First-principles data

According to LDA, the (10-10) surface of trigonal aluminum gallium nitride Al5GaN6 (P31m) (9.4 Å slab) has an E_vac − E_CBM of 3.2 eV.

At the PBEsol level, a tungsten-for-molybdenum substitution (WMo) in γ-CMo (P-6m2) (1/18 substitution) shows a density of states within about 0.4 eV of the Fermi energy of 0.219 states/eV per atom.

According to r2SCAN, cubic FeGeO6PbTa (F-43m) has a net magnetization of 0.5 μ_B/atom.

According to PET-OMAD-S (machine-learned potential), the (100) surface of orthorhombic PdSi (8.4 Å slab) has a surface energy σ of 1.7 J/m².

As measured, NbSe2 (P63/mmc) has a work function of 5.9 eV. According to vdW-DF-C09, an ultrathin sheet of hexagonal niobium selenide NbSe2 (P63/mmc) (number of layers: 4) has a work function of 5.8 eV.

Experimentally, CsGaS2 (C2/c) has a volume of 30.83 Å³/atom (diffraction). According to PBE, CsGaS2-mC16 has a V/N of 33 Å^3/atom.

According to PBE, a neutral S-on-Pt antisite (next to 3 S, 1 Se and 2 Te) in Pt3TeS3Se2 (Cm) (27-atom cell) (remark: doubtful: the average over energy may be far from the value at the Fermi level itself, and can even change the other way) has a density of states within about 0.4 eV of the Fermi energy of 0.247 states/eV per atom.

According to PBE, the (111) surface of cubic NiCu2 intermetallic (Fm-3m) (12.7 Å slab) has a work function of 5.0 eV.

At the AM05 level, a neutral O vacancy in stishovite (SiO2) (P42/mnm) (24-atom cell, Si-rich) (remark: doubtful: it includes the strain energy of another functional's geometry) shows a formation energy E_f of 2.4 eV.

According to PBEsol, orthorhombic zirconium molybdenum iridium silicide ZrMoIr2Si2 (Pmc21) has a θD^el of 426.0 K.

At the LDA level, rhombohedral ordered Sn0.25Ge0.75S1.5Se0.5 (R-3m) shows a formation energy of -0.3 eV per atom.

According to vdW-DF2, an ultrathin sheet of monoclinic O3PbSe (P21/m) (1 monolayer) has a formation energy of -0.8 eV per atom.

According to MACE-MPA-0 (machine-learned potential), tetragonal GeO4Ti (P-421m) has a V/N of 10 Å^3/atom.

According to vdW-DF, the (111) surface of L12-ordered Fe3Pd (6.4 Å slab) (remark: doubtful: it includes the strain energy of another functional's geometry) has a surface energy σ of 1.8 J/m².

According to HSE06@PBE, the (010) surface of SnSiO4 (Cmmm) (9.8 Å film) has an E_vac − E_CBM of 5.4 eV.

According to r2SCAN, a substitutional phosphorus atom (PGe) (site 2 of 2) in R8 Ge (R-3) (1/32 substitution) has a substitutional energy of 0.3 eV.

According to r2SCAN, the (11-20) surface of rhombohedral C2SiTa (R3m) (6.4 Å slab) has a computed bandgap of 0.3 eV.

At the EAM (force field) level, monoclinic AgCu2Al3 intermetallic (C2) shows a wavenumber of the lowest-lying optical phonon at the Brillouin zone centre (negative if imaginary) of 94.86 cm⁻¹.

At the r2SCAN level, the (100) surface of monoclinic ordered RuGe0.5Si0.5 (P21) (4.8 Å slab) shows a work function of 4.5 eV.

According to rev-vdW-DF2, a sheet of W2MoS4Se2 (Cm) (1 layer) has a computed minimum direct energy gap of 1.717 eV.

Experiment gives the (110) surface of GaP (F-43m) an electron affinity of 3.74 eV ((110) face, photoemission ionisation energy less the band gap). At the PBE0@PBE level, the (110) surface of 3C-GaP (7.8 Å slab) shows an E_vac − E_CBM of 3.5 eV.

At the HSE06@PBE level, the (11-20) surface of rhombohedral Cs2FH (R-3m) (8.6 Å slab) shows an E_vac − E_CBM of 0.7 eV.

According to PBEsol+D3, an ultrathin sheet of monoclinic BiSb3Te6 (Cm) (number of layers: 2) has an ionisation energy of 4.8 eV.

According to PBEsol, the (11-20) surface of HfZrN2 (P-6m2) (7.9 Å film) has an avg. NN distance rNN of 2.155 Å, a slab thickness between the outermost nuclei of 6.269 Å and a smallest interatomic separation of 2.066 Å.

At the WC level, the (110) surface of orthorhombic PtAgCu2 intermetallic (Pmm2) (8.8 Å slab) shows a work function of 5.0 eV.

According to PBE, a neutral mercury antisite on the cadmium site (HgCd) (site 2 of 2) in trigonal cadmium mercury sulfide Cd2HgS3 (P3m1) (24-atom supercell under -1% (0001) biaxial strain ({111} of the parent cubic lattice)) has a mean outward displacement of first-shell atoms from the defect site of 0.022 Å and a maximum displacement of a host atom from its unrelaxed position of 0.023 Å.

According to PBE0, a neutral silicon vacancy (VSi) (site 2 of 4) in trigonal ordered Sn0.2Si0.8C (P3m1) (cell size N_atoms = 30) (remark: doubtful: the moment doesn't fit the electron count, so bands are partly filled on this k-mesh) has a net spin magnetic moment per cell of 1.111 μB and a maximum local spin moment of 0.373 μB.

At the SCAN level, a (100) film of InGa2P2As (about 8 Å thick (on the ordered crystal's own axes), with Sb for the outermost As) shows an ionisation energy of 5.2 eV.

According to r2SCAN, a cadmium-for-aluminum substitution (CdAl) (site 1 of 2) in trigonal Al2BP3 (P3m1) (1/8 substitution) has a lattice constant a of 3.646 Å, a unit-cell edge length c of 9.267 Å, a ⟨dNN⟩ (dopant site, 4-fold coordination) of 2.470 Å and a change in cell volume per atom of 1.183 %.

At the r2SCAN level, a neutral germanium antisite on the silicon site (GeSi) (site 4 of 6) in monoclinic CGeSi2 (Cm) (36-atom host supercell, chemical potentials taken from the elemental phases) (remark: doubtful: it includes the strain energy of another functional's geometry) shows a formation energy E_f of 0.4 eV.

At the r2SCAN level, monoclinic ordered Hg0.6Zn0.4Se0.2Te0.8 (Cm) shows an average distance between Zn and its 4 nearest neighbours of 2.625 Å.

According to MS2, triclinic Al2As3Ga4P3 (P1) (remark: doubtful: it includes the strain energy of another functional's geometry) has a formation energy of -0.5 eV per atom.